Computed values

NaBaAgSnS₄ [I4̄] (pressure: 3 GPa) was studied in PET-OMat-S (machine-learned potential), where its volume equals 24.6 Å³/atom. SrPt₂Al [R3̄m] was studied in r2SCAN meta-GGA, where its volume equals 21.9 Å³/atom. As measured, V2O5 (Pmmn) has a volume of 12.65 Å³/atom (diffraction). Within HSE06 hybrid DFT, B-V2O5 [C2/c] is found to have a volume of 10.2 Å³/atom. Within r2SCAN meta-GGA, ordered GeS₁.₇₅Te₀.₂₅ [R3m] is found to have a volume of 20.9 Å³/atom. NaYSe₂ [R3̄m] was studied in DFT (PBEsol), where its volume equals 24.9 Å³/atom. Within rMS-RPBEl, Sc₂FePd [P4/mmm] is found to have a volume of 16.6 Å³/atom. Al3InNP3 [Cm] was studied in DFT (PBEsol), where its volume equals 18.7 Å³/atom. CdSbO₂I [P2₁/m] was studied in r2SCAN meta-GGA, where its volume equals 21.1 Å³/atom. La3Ga2 [I4/mmm] (-3% biaxial strain in the (001) plane) was studied in DFT (PBEsol), where its volume equals 26.6 Å³/atom. Within DFT (PBEsol), Pd₃Ge [Pm3̄m] is found to have a volume of 14.5 Å³/atom. Within MACE-MPA-0 (machine-learned potential), MgAl2SnO6 [R3] is found to have a volume of 10.1 Å³/atom. Within r2SCAN meta-GGA, MgCd₄S₂Se₃ [Imm2] is found to have a volume of 26.9 Å³/atom. Experimentally, SrF2 (Fm-3m) has a volume of 16.26 Å³/atom (diffraction). SrF₂ [Pnnm] was studied in DFT (PBEsol), where its volume equals 19.2 Å³/atom. TiAsH [F4̄3m] was studied in rVV10, where its volume equals 16.1 Å³/atom. Within EAM (force field), Ti₂TaMo₃ [Cmmm] (uniaxially strained by +1% along [100]) is found to have a volume of 16.5 Å³/atom. In the lab, unstrained Ta2Co (I4/mcm) shows a volume of 15.49 Å³/atom (diffraction). Within DFT (PBEsol), Ta2Co [I4/mcm] (-2% biaxial strain in the (001) plane) is found to have a volume of 14.7 Å³/atom. Within DFT-LDA, CsAg₃Br₄ [Pm3̄m] is found to have a volume of 27.4 Å³/atom. ordered SrBr₀.₇₅Cl₁.₂₅ [Pm] was studied in r2SCAN+D3(BJ), where its volume equals 31.4 Å³/atom. Experimentally, unstrained Ca3GeO (Pm-3m) has a volume of 21.14 Å³/atom (diffraction). Ca₃GeO [Imma] (+0.75% (001) biaxial strain) was studied in r2SCAN+D3(BJ), where its volume equals 20.7 Å³/atom. InGa₄N₄Sb [R3m] was studied in r2SCAN meta-GGA, where its volume equals 15.0 Å³/atom. Within r2SCAN meta-GGA, In2Al3As2Sb3 [Imm2] is found to have a volume of 28.9 Å³/atom. Experimentally, Li3P (P63/mmc) at ambient pressure has a volume of 14.63 Å³/atom (167 K, diffraction). hexagonal Li₃P [P6₃/mmc] (pressure: 6 GPa) was studied in DFT (PBEsol), where its volume equals 13.0 Å³/atom. Within HSE06+D3(BJ), HfZrTiS6 [P3m1] (-1.5% uniaxial strain along [11-20]) is found to have a volume of 20.0 Å³/atom. As measured, AgTlSe2 (P-31m) has a volume of 28.01 Å³/atom (diffraction). chalcopyrite AgTlSe₂ was studied in MS-PBEl, where its volume equals 29.6 Å³/atom. Pb₂CdI₆ [P3̄1m] was studied in HSE06+D3, where its volume equals 42.2 Å³/atom. Within HISS+SOC, NaCdIrH₆ [F4̄3m] (pressure: 2.5 GPa) is found to have a volume of 8.9 Å³/atom. Within PET-OMAD-S (machine-learned potential), ordered BeSe₀.₅Te₀.₅ [I4̄2d] is found to have a volume of 19.4 Å³/atom. Within DFT (PBEsol), Pt₅GaP [P4/mmm] (uniaxially strained by -4.5% along [110]) is found to have a volume of 14.6 Å³/atom. Within r2SCAN meta-GGA, CuTi2Sb2P [Cm] is found to have a volume of 18.1 Å³/atom. Within r2SCAN meta-GGA, ordered GaSb₀.₇₅P₀.₂₅ [P4̄3m] (uniaxially strained by -3% along [111]) is found to have a volume of 26.0 Å³/atom. Within r2SCAN+D3(BJ), BiSb₃Se₆ [Pmn2₁] is found to have a volume of 27.8 Å³/atom. Ge2SSeTe2 [Pm] was studied in rVV10, where its volume equals 29.7 Å³/atom.